Computed values

When Ti3Mn2Fe (space group P4/mmm) (+3% biaxial strain in the (001) plane) is calculated with LDA (VWN), the magnetization M is 0.14 μ_B/atom.

We ran PET-OMat-S (machine-learned potential) on V3IrGeSi3 (space group R3, rhombohedral) (cell parameters taken from Co3IrGeSi3) and found that its lowest optical phonon frequency at Γ (imaginary shown as negative) is 140.4 cm-1.

We ran SevenNet-0 (machine-learned potential) on K2NaCuF6 elpasolite and found that its mean atomic volume is 14.7 A^3/atom.

We ran GGA-PBEsol on ScSeH (space group P-6m2) (remark: doubtful) and found that its static εr is 21.1.

We ran r²SCAN+rVV10 on YNi4Sn (space group Cmmm, orthorhombic) and found that its ΔHf is -0.38 eV per atom.

When ZnTiGa2 (space group P4/mmm, tetragonal) is calculated with MS2, the mean atomic volume is 14.7 A^3/atom.

We ran GGA-PBEsol on Pd2Si (space group Fm-3m, cubic) and found that its D_calc is 8.847 g/cm^3, its mean nearest-neighbour (NN) spacing is 2.449 angstrom, its unit-cell parameter a is 5.656 angstrom and its mean distance between the palladium site and the 10 closest atoms is 2.676 angstrom. As measured, Pd2Si (P-62m) has a density of 9.59 g/cm³.

We ran DFT-LDA on Ni2Ir (space group P-6m2, hexagonal) (remark: doubtful: it includes the strain energy of another functional's geometry) and found that its ΔHf is 0.11 eV per atom.

When AgIn4AlSe8 (space group P-42m) is calculated with optB88-vdW (remark: doubtful: the gap is so narrow that the bands may be inverted), the electron effective mass m* is 0.10 m_0.

When W (space group Pm-3n) (+1.2% biaxial strain in the (110) plane) is calculated with EAM (force field), the total energy per atom referenced to zero strain is 4.378 meV/atom and the average in-plane stress (σxx + σyy)/2 (tensile > 0) is 3.940 GPa.

We ran GGA-PBEsol on InAl3P3As (space group P3m1, trigonal) (remark: without LO-TO splitting) and found that its highest-frequency Γ mode without LO–TO splitting is 447 cm-1.

When SnHg4Se5 (space group I-4, tetragonal) is calculated with HSE, the ΔHf is -0.27 eV per atom.

We ran Stillinger-Weber (force field) on CdHg2ZnTe4 (space group P-4m2, tetragonal) ((110) in-plane biaxial strain of +2%) and found that its mean atomic volume is 32.9 A^3/atom.

When HfZn3 (space group I4/mmm, tetragonal) is calculated with HSE, the calculated Eg is 0.00 eV.

When Li5PSe (space group P4/mmm, tetragonal) (cell parameters taken from Li5PS) is calculated with DD-PBE0, the calculated Eg is 2.39 eV.

When Al3As2Sb (space group I-4m2) (-4.5% biaxial strain in the (001) plane, other dimensions held) is calculated with DD-r²SCANH, the calculated Eg is 1.55 eV.

We ran TM on Zr3Sc3Ru2Au4 (space group I4/mmm, tetragonal) and found that its density of states N(E) averaged over approximately EF ± 0.4 eV is 0.775 states/eV per atom.

We ran CHGNet 0.3.0 (machine-learned potential) on Cu3V2O8 (space group P-1) and found that its mean atomic volume is 13.2 A^3/atom. Experimentally, it has a volume of 11.98 Å³/atom (diffraction).

When K3HCl2 (space group P-3m1) (-0.75% uniaxial strain along [11-20]) is calculated with HSE, the calculated Eg is 4.67 eV.

When K2OsO2Br4 (space group I4/mmm, tetragonal) is calculated with DFT-LDA, the mean atomic volume is 23.9 A^3/atom.

We ran r²SCAN on Na2SnCd2Te4 (space group C2/m) and found that its D_calc is 5.099 g/cm^3, its mean nearest-neighbour (NN) spacing is 2.936 angstrom, its unit-cell parameter a is 17.09 angstrom, its cell parameter along the b axis is 4.507 angstrom, its lattice constant c is 8.693 angstrom and its β (conventional cell) is 118.9 °.

When Hg4MgZnSe4Te2 (space group C222, orthorhombic) is calculated with vdW-DF-cx, the highest Gamma-point phonon wavenumber of the calculated cell is 272.2 cm-1.

We ran HSE on NbPt3 (space group Pm-3m) (on the lattice of NbRh3) and found that its density of states N(E) averaged over approximately EF ± 0.2 eV is 0.960 states/eV per atom and its ⟨vF⟩ is 3.473 10⁵ m/s.

When MoN2 (space group P-6m2) (at 10 GPa) is calculated with GGA-PBEsol, the mean atomic volume is 9.0 A^3/atom.

When CaRhO6I (space group P312) is calculated with r²SCAN, the ΔHf is -1.32 eV per atom.

When CdSnCl6 (space group R-3, rhombohedral) is calculated with GGA-PBEsol (remark: doubtful), the hole eff. mass (directional harmonic avg.) is 2.021 m_0.

We ran r²SCAN on CaLi2SiSTe3 (space group Cm, monoclinic) and found that its static εr is 12.3.

We ran SevenNet-0+D3(BJ) (machine-learned potential) on TaNb2Te6H3 (space group Cm) and found that its lowest optical phonon frequency at Γ (imaginary shown as negative) is 25.10 cm-1.

When Al4PAs2Sb (space group P-42m, tetragonal) is calculated with GFN1-xTB (tight binding) (remark: without LO-TO splitting), the highest-frequency Γ mode without LO–TO splitting is 391 cm-1.

We ran r²SCAN on Cs2Li4Br5Cl (space group I-42m, tetragonal) and found that its lowest optical phonon frequency at Γ (imaginary shown as negative) is 47.27 cm-1, its mean high-frequency relative permittivity is 2.738, its polarization-averaged long-wavelength refractive index is 1.655 and its ne − no is -0.003.

When Ti2S3Se (space group Pm, monoclinic) is calculated with rVV10, the mean atomic volume is 20.4 A^3/atom.

When CaRu2P2 (space group I4/mmm, tetragonal) is calculated with GGA-PBEsol, the density of states N(E) averaged over approximately EF ± 0.2 eV is 0.283 states/eV per atom.